Calculated properties

Se (No. 221) / PBE / volume: 22.7 A^3/atom [expt.: Se (P21/c): volume 29.81 Å³/atom (299 K, diffraction)]
Na2SrSiS4 (P-42c) / PBEsol / volume: 25.4 A^3/atom
Cu1 Sn4 (No. 68), (010)-plane biaxial strain: -1.5% / PBEsol (remark: doubtful: the k-mesh, or the interpolation on it, may be too coarse) / volume: 22.8 A^3/atom
Ag2 Ge1 Li1 (No. 225) / r2SCAN / volume: 16.2 A^3/atom [expt.: volume 15.82 Å³/atom (diffraction)]
LuSF (R-3m) / WC / volume: 18.0 A^3/atom [expt.: volume 18.72 Å³/atom (diffraction)]
rock-salt ZnO / PBE+D3 / volume: 10.0 A^3/atom [expt.: ZnO (P63mc): volume 11.90 Å³/atom (298 K, diffraction)]
ordered Ga0.5Al1.5O3 (No. 146), (0001)-plane biaxial strain: +1.5% / MACE-MPA-0 (machine-learned potential) / volume: 9.2 A^3/atom
Ga1 N6 Sc5 (No. 12) / PBEsol / volume: 10.9 A^3/atom
As2 O6 Pd1 (No. 162) / PBE / volume: 11.0 A^3/atom
ordered Si0.5Sn0.5 (No. 8), under uniaxial strain of -0.75% in the [010] direction / PBE / volume: 27.4 A^3/atom
Fe1 Pt3 (No. 12) / PBE (remark: not the ground state) / volume: 15.0 A^3/atom [expt.: Fe1 Pt3 (Pm-3m): volume 14.42 Å³/atom (diffraction)]
TiNbN2 (P4/mmm), +2.4% biaxial strain in the (110) plane / CHGNet 0.3.0 (machine-learned potential) / volume: 10.5 A^3/atom
ordered CsGeBr1.5I1.5 (No. 47), under 0.5 GPa pressure / LDA / volume: 34.2 A^3/atom
VMoCSi (P3m1) / PBEsol / volume: 11.7 A^3/atom
Mg2Bi2Te5 (P-3m1) / rVV10 / volume: 35.3 A^3/atom
ordered Cd0.25Hg0.25Zn0.5S (No. 8), under 6 GPa pressure / r2SCAN / volume: 20.8 A^3/atom